Computed values

1. Tl2Cu2SnS4 (Ibam), using the r²SCAN-relaxed structure: LC-ωPBE theoretical least direct gap 5.93 eV
2. CoP2 (P21/c), on the r2SCAN structure: PBE0 theoretical band gap 1.38 eV [expt.: band gap = 0.34 eV (powder, temperature dependence of resistivity)]
3. Na2Be4(B2O5)(BO3)2 (P1): r2SCAN volume 9.6 Å³/atom
4. Mg7Si4O14(OH)2 (C2): r²SCAN+D3 isotropic shear modulus 99.6 GPa, isotropic Young's modulus 245 GPa, isotropic Poisson's ratio 0.231
5. scheelite-type hafnium germanate: PBEsol isotropic shear modulus 95.9 GPa, isotropic Young's modulus 253 GPa, isotropic Poisson's ratio 0.318, elastic constant C11 425 GPa, elastic constant C12 177 GPa, elastic constant C13 140 GPa
6. Heusler Ni2ZrAl: BEEF-vdW magnetic moment 0.00 μB/atom
7. iridarsenite (iridium diarsenide): PBEsol volume 17.4 Å³/atom [expt.: volume = 17.34 Å³/atom (diffraction)]
8. SrMn2As2 (P-3m1): PBE0 spin moment of Mn 4.33 μB [expt.: ordered moment = 3.6 μB (for Mn, give or take 0.2, at 5 K, by neutron diffraction, on a single crystal)]
9. rocksalt magnesium monoxide: revPBE+D3 static dielectric constant 9.7 [expt.: static permittivity = 9.6 (298 K)]
10. FeB-type YNi (Pnma): RPBE formation energy -0.44 eV/atom
11. CsCeCdSe3 (Cmcm): r2SCAN cohesive energy 3.85 eV per atom
12. calcium dicarbide (I4/mmm): PET-OMATPES (a learned potential that was trained on r²SCAN), at its own relaxed structure and not DFT's volume 16.0 Å³/atom [expt.: CaC2 (P-1): volume = 16.32 Å³/atom (diffraction)]
13. monoclinic MoO2 (P21/c): BEEF-vdW lattice constant a 5.595 Å, lattice constant b 4.909 Å, lattice constant c 5.688 Å, cell angle β 119.99 degrees [expt.: a = 4.86, c = 2.79 Å (distorted rutile, rutile-type subcell of distorted form, on the paper's own axes)]
14. Ba5(BO3)3F (Pnma): PBE lattice constant a 7.725 Å, lattice constant b 15.031 Å, lattice constant c 10.348 Å [expt.: a = 7.608, b = 14.83, c = 10.287 Å (orthorhombic, Sr5(BO3)3F type, Pnma setting, X-ray diffraction, on the paper's own axes)]
15. dithulium trisulfide (Ia-3): r²SCAN+rVV10 volume 24.1 Å³/atom [expt.: volume = 24.35 Å³/atom (diffraction)]
16. C15 LuRh2 (Fd-3m): revPBE formation energy -0.73 eV/atom
17. monoclinic gallium monotelluride: HSE06 theoretical least direct gap 1.99 eV [expt.: band gap = 1.69 eV (298 K)]
18. stannite Cu2ZnGeSe4 (I-42m): r²SCANh formation energy -0.48 eV/atom
19. Fe2P-type Pt2Ge (P-62m): PBE+D3 lattice constant a 6.763 Å, lattice constant c 3.476 Å [expt.: a = 6.68, c = 3.53 Å (Fe2P type)]
20. Fe2VSn (Fm-3m): BEEF-vdW formation energy 0.00 eV/atom
21. cubic zirconium tungstate (P213): HSE06 lattice constant a 9.188 Å [expt.: a = 9.154 Å (cubic)]
22. ferrous aluminate spinel: B3LYP isotropic shear modulus 87.9 GPa, isotropic Young's modulus 230 GPa, isotropic Poisson's ratio 0.307, elastic constant C11 267 GPa, elastic constant C12 164 GPa, elastic constant C13 164 GPa [expt.: shear modulus = 84 GPa (hercynite spinel), Poisson's ratio = 0.324 (spinel, 298 K, Hill average from single-crystal constants, ultrasonic pulse), C11 = 266 GPa (single crystal, MHz ultrasonics), C12 = 182.5 GPa (single crystal, MHz ultrasonics)]
23. antimonic oxide (C2/c): r2SCAN formation energy -1.42 eV/atom [expt.: formation enthalpy = -230 kcal/mol, or -1.42 eV/atom (298 K)]
24. CuB2O4 (I-42d): r²SCAN+D3, with HSE06's ε∞ static dielectric constant 5.8 [expt.: static permittivity = 5.3 (tetragonal, ceramic, 293 K, terahertz time domain spectroscopy)]